{"formula": "CdZn4Se4Te", "sg": "R3m, #160", "case": "under an applied pressure of 0.5 GPa", "xc": "Stillinger-Weber (force field)", "volume per atom [Å3/atom]": 25}
{"formula": "LaAgCu4", "sg": "F-43m", "xc": "PBEsol", "min. optical phonon freq. at Γ (imag. as negative) [cm^-1]": 99.55, "electron-phonon interaction constant lambda": 0.243, "electron MFP at 300 K [nm]": 9.302}
{"formula": "Zr-Zn compound Zr3Zn", "sg": "I4/mmm, #139", "xc": "r2SCAN", "room-temperature resistivity [μΩ-cm]": 44}
{"formula": "magnesium sulfide MgS", "sg": "R3m, #160", "observed": "MgS (Fm-3m): volume = 17.61 Å³/atom (diffraction)", "xc": "PBEsol", "volume per atom [Å3/atom]": 23}
{"formula": "In4AsP3", "sg": "Pm-3m, #221", "case": "-1% axial strain in the [110] direction", "xc": "HSE06", "theoretical band gap [eV]": 0.0}
{"formula": "Ca2HFCl2", "sg": "P-4m2, #115", "xc": "r2SCAN", "min. optical phonon freq. at Γ (imag. as negative) [cm^-1]": 143.5, "direction-averaged optical dielectric constant": 3.200, "n_avg (long-wavelength limit, mean over directions)": 1.789, "double refraction (ne − no)": -0.001}
{"formula": "Ti2SiC", "sg": "P4/mmm", "case": "-1% uniaxial strain along [100]", "xc": "HSE06", "density of electronic states g(E) within roughly 0.2 eV on either side of the Fermi level [states/eV per atom]": 0.104, "strain energy Es [meV atom⁻¹]": 1.191, "stress along the uniaxial loading direction (positive for tension) [GPa]": -2.894}
{"formula": "Nb3V3C5N", "sg": "P4/mmm, #123", "xc": "PBEsol+DMFT", "largest long-lived d-shell local moment in the paramagnetic state [μ_B]": 1.026, "largest instantaneous d-electron local moment [μ_B]": 2.001, "QP mass enhancement": 1.604}